Computed values

Compound  Symmetry  System  Method  Calculated band gap [eV]  lab value
Fr2PoSe4  Cmcm  -  r2SCAN+rVV10  1.22  -
V2TeO6  C2/c  -  r2SCAN+rVV10  0.56  -
CaCd2AsP  P-3m1  -  HSEsol  1.20  -
Ba2LuPaO6  Fm-3m  -  DD-r2SCANH with spin-orbit coupling  6.14  -
La2Ni3Si5  Ibam  -  r2SCAN  0.00  -
MgZn2P2  P-3m1  -  r2SCAN  0.93  -
Rb3HgClF4  P4/mmm  -  HSE06  3.91  -
Li3VO4  Pmn21  -  r2SCAN+D3  4.47  optical gap = 3.87 eV (single crystal, UV-visible transmission edge)
Na3Rh8B8  C222  no spin  r2SCAN  0.00  -
HgMn3Te4  I-42m  -  r2SCAN+rVV10  1.26  -
CsInBr2  C2/c  -  r2SCAN  2.62  -
Fe4O5(OH)3  P1  -  r2SCAN+U  0.72  -
LiGePS  Pca21  -  HSE06  2.70  -
Ag3Au2In5Se10  Cm  -  HSE06  1.42  -
CsPbI3 (caesium lead triiodide)  P-1  -  HSE06  3.57  -
NaLiV2O6  C2  -  r2SCAN  3.50  -